Calculated properties

Within r2SCAN0, B$_{3}$Cd$_{4}$GdO$_{10}$ [Cm] (on the r2SCAN structure) is found to have a calculated least direct gap of 4.87 eV.

Within PBE, rock-salt ytterbium(II) sulfide is found to have an elastic constant C33 of 161 GPa, an elastic constant C44 of 38.2 GPa and an elastic constant C66 of 38.2 GPa.

Experiment gives HoVO4 (I41/amd) a band gap of 3.79 eV (optical absorption). zircon-type holmium vanadate was studied in HSE06 (remark: 4f levels left out), where its calculated band gap equals 4.6 eV.

In the lab, OsS2 (Pa-3) shows a formation enthalpy of -34.9 kcal/mol (298 K). Within PBE0, pyrite-type osmium(IV) sulfide [Pa-3] is found to have an energy of formation of -0.6 eV per atom.

In the lab, Re (P63/mmc) shows a = 2.76, c = 4.45 Å. hcp Re [P63/mmc] was studied in r2SCAN+D4, where its lattice constant a equals 2.753 Å and its lattice constant c equals 4.455 Å.

Measurements on Ga4Se7Sn (Pc) find a band gap of 2.55 eV (monoclinic, single crystal). Ga$_{4}$Se$_{7}$Sn [Pc] was studied in AM05, where its calculated least direct gap equals 1.71 eV.

Bi4Si3O12 [I-43d] was studied in rVV10, where its bulk modulus equals 69 GPa.

Experiment gives AlN (P63mc) a band gap of 6.2 eV (2H, 300 K). Within PBEsol, wurtzite AlN [P63mc] is found to have a calculated band gap of 4.1 eV.

In the lab, TiB (Pnma) shows a formation enthalpy of -38.3 kcal/mol, or -0.83 eV/atom (298 K, high-temperature equilibrium). titanium monoboride (TiB) [Pnma] was studied in HSEsol, where its energy of formation equals -1.0 eV per atom.

When Cs2O12TeW3 (P63) is measured, a = 7.328, c = 12.408 Å (296 K, diffraction). Cs$_{2}$O$_{12}$TeW$_{3}$ [P6$_{3}$] was studied in SCAN, where its lattice constant a equals 7.325 Å and its lattice constant c equals 12.487 Å.

In experiments on PbTe (Fm-3m), the band gap is 0.29 eV (NaCl type, at L). Within r2SCAN+rVV10 with independent particles and r2SCAN+rVV10's gap, where absorption reaches 1 per μm, altaite (lead monotelluride) (on the r2SCAN+rVV10 structure) is found to have a calculated optical gap of 1.25 eV.

As measured, GaTe (C2/m) has a volume of 29.94 Å³/atom (diffraction). monoclinic gallium monotelluride was studied in HSEsol, where its volume equals 30 Å³ per atom.

As measured, B3Cr5 (I4/mcm) has a formation enthalpy of -248.9 kJ/mol (tetragonal, 298 K). B$_{3}$Cr$_{5}$ [I4/mcm] was studied in r2SCAN0, where its energy of formation equals 0.3 eV per atom.

scheelite SrWO4 [I41/a] was studied in r2SCAN+D3, where its electronic permittivity equals 3.37.

When K2Zn(CN)4 (Fd-3m) is measured, a = 12.54 Å (spinel). K2Zn(CN)4 [Fd-3m] was studied in HSEsol, where its lattice constant a equals 12.457 Å.

In the lab, Mg2Sn (Fm-3m) shows a = 6.761 Å (cubic, powder, mechanically alloyed). Within AM05, antifluorite dimagnesium stannide is found to have a lattice constant a of 6.756 Å.

As measured, BiOI (P4/nmm) has a band gap of 1.78 eV (p-type). tetragonal bismuth(III) oxyiodide was studied in B3LYP (remark: it relaxed far from the starting structure), where its calculated band gap equals 2.5 eV.

Experiment gives MgSiO3 (R-3) a shear modulus of 132 GPa (single crystal, Brillouin spectroscopy at room conditions), a Poisson's ratio of 0.24 (akimotoite), a C11 of 472 GPa (ilmenite structure, 298 K), a C12 of 168 GPa (ilmenite structure, 298 K) and a C13 of 70 GPa (ilmenite structure, 298 K). Experiment gives MgSiO3 (phase not stated) a Young's modulus of 90 GPa (ceramic). akimotoite (magnesium metasilicate) was studied in r2SCAN+rVV10, where its isotropic shear modulus equals 137 GPa, its isotropic Young's modulus equals 338 GPa, its isotropic Poisson's ratio equals 0.239, its elastic constant C11 equals 470 GPa, its elastic constant C12 equals 154 GPa and its elastic constant C13 equals 84.9 GPa.

Within revPBE, wolframite-type magnesium wolframate [P2/c] (remark: the highest polar mode's) is found to have a TO phonon at Γ of 828 cm⁻¹.

When GeS2 (Fdd2) is measured, the volume is 24.82 Å³/atom (diffraction). Within r²SCAN, orthorhombic GeS2 [Fdd2] is found to have a volume of 27 Å³ per atom.

Experimentally, CaNb2O6 (Pbcn) has a formation enthalpy of -2675.2 kJ/mol (298 K). Within HSEsol, columbite calcium metaniobate is found to have an energy of formation of -3.0 eV per atom.

rhombohedral tetraboron carbide was studied in r2SCAN0, where its elastic constant C33 equals 570 GPa, its elastic constant C44 equals 164 GPa and its elastic constant C66 equals 214 GPa.

Experimentally, Pt2V (Immm) has a = 2.724 Å (X-ray powder diffraction, on the paper's own axes). Within r2SCAN0, MoPt2-type Pt$_{2}$V [Immm] is found to have a lattice constant a of 2.739 Å, a lattice constant b of 3.821 Å and a lattice constant c of 8.429 Å.

When BiVO4 (I41/amd) is measured, a = 7.303 Å (dreyerite, zircon type, single crystal, X-ray diffraction). Within revPBE+D3, tetragonal zircon bismuth vanadium tetraoxide is found to have a lattice constant a of 7.323 Å and a lattice constant c of 6.472 Å.

Within r²SCAN, GeK$_{4}$P$_{4}$S$_{12}$ [C2/c] is found to have an energy of formation of -0.8 eV per atom.

When Ca2CuO3 (Immm) is measured, the volume is 12.56 Å³/atom (diffraction). dicalcium cuprate (Ca$_{2}$CuO$_{3}$) [Immm] was studied in PBEsol, at 300 K with vibrations, on the crystal relaxed again in that, where its volume equals 12 Å³ per atom.

Experiment gives Ca (Fm-3m) a = 5.57 Å (α, fcc, electrolytic). fcc calcium metal was studied in optB88-vdW, where its lattice constant a equals 5.441 Å.

When Bi2Te3 (R-3m) is measured, the smallest direct gap is 0.18 eV. rhombohedral dibismuth tritelluride [R-3m] was studied in revPBE+D3, where its calculated least direct gap equals 0.28 eV.

Within r²SCAN, Pb$_{2}$Pd [I4/mcm] is found to have an energy of formation of -0.2 eV per atom.

Within r²SCAN, cubic perovskite barium zirconium oxide (remark: the highest of several) is found to have a LO phonon at Γ of 692 cm⁻¹.

In the lab, CuCl (F-43m) shows a formation enthalpy of -31.4 kcal/mol, or -0.681 eV/atom (298 K). Within PBE+D3, zinc-blende CuCl [F-43m] is found to have an energy of formation of -0.4 eV per atom.

Measurements on BiTeI (P-3m1) find a band gap of 0.38 eV. Within revPBE, bismuth tellurium iodide (BiTeI) [P3m1] (remark: it relaxed far from the starting structure) is found to have a calculated least direct gap of 1.81 eV.